Computed values

stannite Cu2HgSiTe4
functional: r²SCAN
ΔH_f: -0.15 eV atom⁻¹

orthorhombic ordered Hf0.5Zr0.5O2 (space group Pmmn)
functional: GGA-PBE
cell length a: 3.612 angstrom
cell parameter along the b axis: 3.613 angstrom
unit-cell parameter c: 10.55 angstrom
density: 8.052 g/cm^3
mean nearest-neighbour distance: 2.073 angstrom

tetragonal BaSrTi2O6 (space group P4/mmm), +2.4% [100] uniaxial strain, lateral dimensions fixed
functional: r²SCAN
remark: doubtful
directionally averaged hole effective mass (harmonic mean): 1.209 mₑ

B2 LiMg (space group Pm-3m)
functional: PET-MAD-S 1.6 (machine-learned potential)
G_H: 15.14 GPa
polycrystalline Young's modulus (Hill): 38.14 GPa
elastic modulus C11: 34.64 GPa
elastic modulus C12: 22.42 GPa
elastic modulus C44: 27.31 GPa
ν_H: 0.260

monoclinic NaN3 (space group C2/m)
functional: GGA-PBEsol
remark: without LO-TO splitting
highest Γ-point phonon frequency: 2250 cm-1

rock-salt NbC (space group Fm-3m)
functional: r²SCAN+rVV10
average DOS within approximately ±0.2 eV of the Fermi level: 0.360 states/eV per atom
average v_F: 8.311 10⁵ m/s

Sc2ZnO4 (space group Fd-3m)
functional: rigid-ion Morse (force field)
remark: without LO-TO splitting
highest Γ-point phonon frequency: 742 cm-1

trigonal ordered Ge0.25Si0.75 (space group P3)
functional: GGA-PBEsol
remark: doubtful
effective mass of electrons: 0.26 mₑ

cubic Cs2TaNbO6 (space group Fm-3m)
functional: r²SCAN
density: 7.549 g/cm^3
mean nearest-neighbour distance: 2.229 angstrom
cell length a: 8.239 angstrom
average distance from the Cs site to its 12 nearest neighbors: 2.913 angstrom

tetragonal TiTaNbC3 (space group I4mm), under biaxial strain of +0.8% in the (001) plane
functional: r²SCAN
out-of-plane strain ε_⊥ for the (001) orientation: -0.326 %

monoclinic ordered Si2.5Ge0.5C2 (space group Cm)
functional: GGA-PBEsol
V/N: 12.0 Å³ per atom

WTeMo2O12 (space group P4), -2.25% biaxial strain in the (100) plane, other dimensions held
functional: B3LYP
computed electronic band gap: 2.33 eV

rutile MgF2
functional: GGA-PBEsol
V/N: 10.9 Å³ per atom
expt.: volume = 10.87 Å³/atom (diffraction)

SiO2 (space group Ima2)
functional: rigid-ion Morse (force field)
remark: doubtful
V/N: 19.0 Å³ per atom
expt.: SiO2 (P3221): volume = 12.57 Å³/atom (diffraction)

HfWVC3 (space group P-3m1), P-3m1 order with 33% unlike pairs
functional: PET-OMat-S (machine-learned potential)
bulk elastic modulus: 288 GPa

trigonal GaAlBN3 (space group P3m1)
functional: GGA-PBE
V/N: 9.5 Å³ per atom

BaCaHf2O6 (space group P4/mmm)
functional: r²SCAN
remark: doubtful: it includes the strain energy of another functional's geometry
ΔH_f: -3.66 eV atom⁻¹

antifluorite K2ReCl6 (space group Fm-3m)
functional: r²SCAN
largest local magnetic moment (spin contribution): 2.469 μ_B
expt.: ordered moment = 2.6 μB (for Re, neutron diffraction)

monoclinic HfZr4TiN6 (space group Pm)
functional: GGA-PBE
average DOS within approximately ±0.4 eV of the Fermi level: 0.346 states/eV per atom

tetragonal NiWNb2Mo4 (space group P4/mmm)
functional: PET-MAD-S 1.6 (machine-learned potential)
V/N: 15.7 Å³ per atom

rhombohedral InGaZnO4 (space group R3m), under biaxial strain of +0.8% in the (0001) plane
functional: GGA-PBE
cell length a: 3.383 angstrom
unit-cell parameter c: 25.91 angstrom
density: 6.089 g/cm^3
mean nearest-neighbour distance: 2.012 angstrom
min. In–1NN distance: 2.222 angstrom
longest In–X distance (X = first-shell neighbor): 2.228 angstrom
expt.: InGaZnO4 (amorphous): density = 5.9 g/cm³ (film, X-ray reflectivity)

monoclinic CSi3 (space group C2)
functional: GGA-PBEsol
average DOS within approximately ±0.2 eV of the Fermi level: 0.255 states/eV per atom

orthorhombic ordered PbS0.25Se0.75 (space group Pmmm)
functional: PET-MAD-S 1.6 (machine-learned potential)
frequency of the lowest Γ-point optical mode (negative values denote imaginary frequencies): -45.74 cm-1

trigonal CaZnO2 (space group P3m1), under biaxial strain of -1.5% in the (11-20) plane
functional: r²SCAN
direction-averaged optical dielectric constant: 3.775
long-wavelength index of refraction (isotropic average): 1.943

CdMnTe2 (space group P3m1), at 1.5 GPa
functional: revPBE+U
V/N: 34.8 Å³ per atom

orthorhombic CrZn2Te3 (space group Imm2), pressurized to 6 GPa
functional: SevenNet-0 (machine-learned potential)
V/N: 26.8 Å³ per atom

delafossite CuRhO2 (space group R-3m), -0.8% uniaxial strain along [1-100]
functional: GLLB-SC
remark: doubtful
effective mass of electrons: 0.57 mₑ

tetragonal ordered Sc0.5In0.5N (space group P4/mmm)
functional: r²SCAN
V/N: 12.1 Å³ per atom

rhombohedral ordered In0.25Ga0.75P (space group R3m), -2.4% uniaxial deformation along [1-100]
functional: GGA-PBE
effective mass of electrons: 0.09 mₑ

orthorhombic TaNbSe5 (space group Pmm2)
functional: DFT-LDA
computed smallest valence-to-conduction band gap at the same k-point: 0.661 eV

orthorhombic WRuIr2O8 (space group Pmmm)
functional: GGA-PBE
cell length a: 3.126 angstrom
cell parameter along the b axis: 6.482 angstrom
unit-cell parameter c: 6.562 angstrom
density: 9.956 g/cm^3
mean nearest-neighbour distance: 1.981 angstrom

monoclinic Ti3PdSi4 (space group Pm)
functional: GGA-PBE
remark: doubtful: it includes the strain energy of another functional's geometry
ΔH_f: -0.57 eV atom⁻¹